Calculated properties

| Crystal | Symmetry | System | Functional | Remark | Result | experimental value |
|---|---|---|---|---|---|---|
| YSc2N3 | I4/mmm | +2.4% biaxial strain in the (001) plane, other dimensions held | r2SCAN meta-GGA | - | strain-induced change in total energy 18.44 meV atom⁻¹; direction-averaged in-plane stress σip (positive for tension) 9.583 GPa | - |
| Hf3Ti4N7 | C2/m | - | PET-OMAD-S (machine-learned potential) | - | formation enthalpy -1.93 eV/atom | - |
| ZrTa3AlC5 | R3m | ε_[0001] = -0.75%, uniaxial | MACE-MPA-0 (machine-learned potential) | - | strain-induced change in total energy 0.907 meV atom⁻¹; uniaxial stress σ (positive in tension) -3.418 GPa | - |
| YAg3B | Pm-3m | - | DFT (PBEsol) | - | calculated band gap Eg 0.00 eV | - |
| Fe2Pt | R32 | - | DFT (PBEsol) | - | magnetic moment per atom 1.89 μ_B/atom | - |
| NbWV2S8 | P-6m2 | opposite spins on successive (0001) layers | PBE+D3(BJ) | - | average DOS within approximately ±0.4 eV of the Fermi level 0.418 states/eV per atom; maximum local spin moment 0.786 Bohr magnetons; energy relative to the ferromagnetically initialized configuration 1.25 meV per V atom | - |
| AgGaSn | I4mm | (001)-plane biaxial strain: +2% | DFT (PBEsol) | - | volume per atom 20.1 A^3/atom | - |
| TaNbTiN3 | Amm2 | lattice parameters set to TaNbVN3 values | WC | - | average DOS within approximately ±0.2 eV of the Fermi level 0.480 states/eV per atom | - |
| potassium nitrate phase IV | Pnma | (001)-plane biaxial strain: +2% | PET-OMAD-S (machine-learned potential) | - | volume per atom 16.1 A^3/atom | unstrained KNO3 (Pnma): volume = 15.96 Å³/atom (298 K, diffraction) |
| ErGa3 | Pm-3m | at 15 GPa | WC | - | average DOS within approximately ±0.2 eV of the Fermi level 2.043 states/eV per atom; average vF 1.315 10⁵ m/s; spin polarization P close to the Fermi level -87.93 %; maximum local spin moment 2.513 Bohr magnetons | - |
| RbLi4La | P6/mmm | - | r2SCAN+rVV10 | - | average DOS within approximately ±0.2 eV of the Fermi level 0.790 states/eV per atom | - |
| Hf2ZrS6 | P-3m1 | ε_[1-100] = +1.5%, uniaxial | HSE06@PBE | - | calculated minimum direct band gap 2.493 eV | - |
| 15R-zinc sulphide | R3m | (0001)-plane biaxial strain: -3% | DFT-LDA | - | harmonic mean of the directional hole effective masses 0.380 m_0 | unstrained ZnS (phase not stated): hole mass = 0.58 m_e |
| Ca2Pb3Sn3 | P-4m2 | -1.5% biaxial strain in the (001) plane | DFT (PBEsol) | - | calculated band gap Eg 0.00 eV | - |
| B2NSb | P3m1 | - | r2SCAN meta-GGA | - | DOS at EF 0.202 states/eV per atom | - |
| ordered Na2S0.5Se0.5 | P4/mmm | (001)-plane biaxial strain: +1% | AM05 | - | electron effective mass 0.26 m_0 | - |
| Ca3In2N4 | C2/c | - | DFT (PBE) | - | calculated band gap Eg 0.84 eV | - |
| Ag5CuBi2 | Pm | - | PBE+D3(BJ) | - | average DOS within approximately ±0.2 eV of the Fermi level 0.320 states/eV per atom | - |
| HfTe2 | - | sheet | PW91 | - | average DOS within approximately ±0.2 eV of the Fermi level 0.236 states/eV per atom | - |
| trigonal tellurium | P3_221 | (0001)-plane biaxial strain: +0.8% | rev-vdW-DF2 | - | lowest optical phonon frequency at Γ (imaginary shown as negative) 81.56 cm⁻¹ | - |
| Pd3Pb2S2 | R-3m | - | SevenNet-0 (machine-learned potential) | - | formation enthalpy -0.41 eV/atom | - |
| ordered Ta0.2Nb0.8N | C2/m | - | DFT (PBE) | - | average DOS within approximately ±0.2 eV of the Fermi level 0.389 states/eV per atom | - |
| InAlO3 | Pm-3m | - | DFT (PBE) | - | formation enthalpy -1.84 eV/atom | - |
| indium(III) antimonide (InSb) | - | - | DFT (PBE) | doubtful: it includes the strain energy of another functional's geometry | relative energy E_rel (reference: P4/mmm structure) -226.3 meV atom⁻¹ | - |